Calculated properties

When Pb4Ga4GeS12 (P-421c) is calculated with HSE06+D3, the formation energy is -0.71 eV per atom.
We ran AM05 on Cr5Si3 (I4/mcm) and found that its formation energy is -0.41 eV per atom. Experimentally, it has a formation enthalpy of -64 kcal/mol (298 K).
We ran hybrid DFT (HSE06) on rock salt HoN (remark: 4f levels left out) and found that its calculated band gap is 0.89 eV. Experimentally, HoN (Fm-3m) has a smallest direct gap of 1.48 eV (film, optical spectroscopy).
When InGaO3 II is calculated with DFT (r2SCAN), the cohesive energy is 4.72 eV per atom.
We ran MS2 on Rh2Si (Pnma) and found that its formation energy is -0.67 eV per atom.
When BiTeI (P3m1, #156) is calculated with r²SCAN+rVV10 (remark: the highest polar mode's), the TO phonon at Γ is 153 cm⁻¹.
When Li2Mo2O5(SeO3)2 (Pmn21) is calculated with PBE0, the volume is 13.2 Å³ per atom.
We ran HSE06+D3 on In6S7 (P21/m, #11) and found that its calculated band gap is 0.63 eV. Experiment gives it a band gap of 0.93 eV (optical band-edge spectroscopy).
When GdPt (Pnma) is calculated with optB88-vdW, the spin moment of Gd is 6.95 μB.
When DyFeO3 (Pnma) is calculated with r²SCANh, the formation energy is -2.93 eV per atom. When DyFeO3 (Pnma) is measured, the formation enthalpy is -1379 kJ/mol (compiled experimental thermochemistry).
We ran hybrid DFT (HSE06) on LiFePO4 (Pnma, #62) (on the r2SCAN+rVV10 structure) (remark: on the structure from r²SCAN+rVV10, of the electrons alone, at long wavelengths) and found that its refractive index is 1.72 and its birefringence is 0.0123. In the lab, LiFePO4 (Pnma) shows a refractive index of 1.695 (triphylite, at 589 nm, middle principal value) and a size of the birefringence of 0.007 (triphylite, at 589 nm).
We ran DFT (r2SCAN) on hexagonal close-packed Zn and found that its bulk modulus is 80 GPa. When it is measured, the bulk modulus is 59.8 GPa (hcp).
We ran B3LYP on Ba4Ru3O10 (Cmce, #64) and found that its volume is 15.3 Å³ per atom.
When Cs2AgF4 (Cmce, #64) is calculated with rVV10, the formation energy is -2.26 eV per atom.
When NaCl-type RbI is calculated with AM05, the lattice constant a is 7.452 Å. In the lab, it shows a = 7.34 Å (298 K).
When Li3NiCoMnO6 (C2, #5) is calculated with PBE0, the lattice constant a is 4.943 Å, the lattice constant b is 8.542 Å, the lattice constant c is 5.010 Å and the cell angle β is 109.35 degrees.
We ran rev-vdW-DF2 on BaB6 (Pm-3m, #221) and found that its formation energy is -0.46 eV per atom. Measurements on it find a formation enthalpy of -79.6 kcal/mol (298 K).
We ran vdW-DF2 on Ta4AlC3 MAX phase and found that its bulk modulus is 210 GPa. Experimentally, it has a bulk modulus of 261 GPa (powder, anvil cell compression).
We ran PBE+U on gamma'-Bi2MoO6 and found that its volume is 15.8 Å³ per atom. When Bi2MoO6 (Pca21) is measured, the volume is 13.62 Å³/atom (diffraction).
We ran DFT (r2SCAN) on hexagonal Pd2Ge (P-62m, #189) and found that its magnetic moment is 0.00 μB per atom.
When delafossite CuCrO2 is calculated with r²SCAN+D4 (remark: the highest of several in any direction; with HSE06's ε∞), the LO phonon at Γ is 778 cm⁻¹.
We ran vdW-DF3-opt2 on alpha-VIr (Cmmm) and found that its spin moment of V is 0.00 μB.
When C15 CaAl2 (Fd-3m) is calculated with optB86b-vdW, the isotropic shear modulus is 42.5 GPa, the isotropic Young's modulus is 103 GPa, the isotropic Poisson's ratio is 0.210, the elastic constant C11 is 117 GPa, the elastic constant C12 is 30.0 GPa and the elastic constant C13 is 30.0 GPa. Experiment gives it a Young's modulus of 85.5 GPa (nanoindentation) and a C11 of 97 GPa.
When stannite-type Cu2CoSnS4 is calculated with MS2, the lattice constant a is 5.406 Å and the lattice constant c is 10.734 Å. Experiment gives it a = 5.399 Å (tetragonal).
When alpha-MoSi2 is calculated with vdW-DF3-opt2, the elastic constant C33 is 496 GPa, the elastic constant C44 is 195 GPa and the elastic constant C66 is 192 GPa. Experiment gives MoSi2 (I4/mmm) a C33 of 514.5 GPa, a C44 of 204.2 GPa and a C66 of 200 GPa (C11b, single crystal, 0 K values).
When PtHg2 (P4/mmm, #123) is calculated with revTPSS, the volume is 21.8 Å³ per atom. Experimentally, it has a volume of 21.33 Å³/atom (diffraction).
When bcc Fe (Im-3m, #229) is calculated with optB86b-vdW, the lattice constant a is 2.807 Å. In the lab, Fe (Im-3m) shows a = 2.866 Å (bcc, ferrite phase in carbon steel).
We ran MS2 on Os (P63/mmc) and found that its volume is 13.8 Å³ per atom. In the lab, it shows a volume of 13.98 Å³/atom (diffraction).
We ran SCAN on Ga2Sn2S5 (Pna21) and found that its calculated band gap is 1.90 eV. In experiments on Ga2Sn2S5 (orthorhombic), the band gap is 2.14 eV.
When RbPb2Cl5 (P21/c) is calculated with DFT (r2SCAN), the lattice constant a is 9.016 Å, the lattice constant b is 8.065 Å, the lattice constant c is 12.620 Å and the cell angle β is 90.17 degrees.
We ran LAK on Ba2V2Te2O11 (P21/m) and found that its lattice constant a is 7.592 Å, its lattice constant b is 7.723 Å, its lattice constant c is 9.701 Å and its cell angle β is 93.65 degrees.
When Si-I is calculated with DFT (PBEsol) (remark: without LO-TO splitting), the highest zone-center phonon is 509 cm⁻¹. In experiments on Si (Fd-3m), the highest zone-centre phonon is 521 cm⁻¹ (at room temperature, by Raman spectroscopy).